DFT results

compound	space group	case	method	calculated band gap E_g [eV]	experiment
pyrite palladium diselenide	-	-	HSE03	0.00	PdSe2 (Pbca): band gap 0.4 eV (thermal gap)
cubic Ge1 Sn7	#215	+1.6% uniaxial strain along [110], other dimensions held	SCAN	0.00	-
KSrCO3F	P-6m2	+1% biaxial strain in the (0001) plane	GLLB-SC	8.72	unstrained KSrCO3F (P-6m2): optical gap 6.36 eV (single crystal, UV transmission cut-off wavelength)
hexagonal Al1 Se4 Ta1	#187	-	DFT-LDA	0.00	-
rhombohedral Bi2 O6 Pb1 Ti1	#155	at 6 GPa	GW (G0W0@PBE)	1.33	-
hexagonal germanium telluride	#194	-	HSEsol	0.00	GeTe (distorted rock salt, R3m): band gap 0.6 eV
HfTiSe4	P21/m	P21/m order with 25% unlike pairs	DFT (PBEsol)	0.33	-
orthorhombic Cd1 Pb3 Te4	#74	-0.8% biaxial strain in the (100) plane	B3LYP	0.87	-